DFT results

Crystal, Space group, System, Theory, Calculated band gap [eV], experimental value
ordered Cd₀.₇₅Zn₀.₂₅S, P4̄3m, at a pressure of 4.5 GPa, PBEsol0, 3.01, -
MgCd3Zn2S6, P3m1, +2% biaxial strain in the (0001) plane, HSE06@PBE, 2.37, -
Ni2GeSi, P21, "+2.4% biaxial strain in the (001) plane, other dimensions held", LDA, 0.00, -
TiSi₂C₃, P3m1, "(0001) biaxial strain, ε = -1.5%", HSE, 1.75, -
ordered Ge₀.₅Si₀.₅O₂, P2₁, uniaxial strain ∥ [100]: +1%, HSE06@PBE, 5.90, -
ordered Ba₀.₅Sr₀.₅HfO₃, Imm2, -, HSE06@PBE, 5.62, -
ordered CuGa₀.₅Al₀.₅O₂, P3̄m1, "(0001) biaxial strain, ε = +3%", r²SCAN, 1.59, "unstrained CuGa0.5Al0.5O2 (alloy, R-3m): band gap 2.84 eV (optical absorption)"
TiSi₃O₈, P3m1, -, HSE, 5.99, -
ordered Hf₀.₅Ti₀.₅N, P3̄m1, at the lattice parameters of HfMoN₂, GGA-PBEsol, 0.00, -
4H diamond (C), P63/mmc, -, rev-vdW-DF2, 5.03, "C (diamond, Fd-3m): band gap 5.5 eV"
CuCrTiSe4, Ima2, -, GGA-PBE, 0.00, -
LiNa₂SbO₄, P6̄m2, "(0001) plane strained biaxially by +1%, remaining dimensions unchanged", HSE03, 0.00, -
MoSnS₂Se₂, -, atomically thin sheet, HSE03, 0.00, -
ordered CsCl₀.₅Br₀.₅, P4/mmm, "(001) plane strained biaxially by +3%, remaining dimensions unchanged", GW (G0W0 from PBEsol), 6.88, -
Sr2TiCrO6, P4/mmm, -2.25% biaxial strain in the (001) plane, TPSS, 0.00, -
Pt₃Ru₅, P6̄m2, "(0001) biaxial strain, ε = +1.6%", GGA-PBEsol, 0.00, -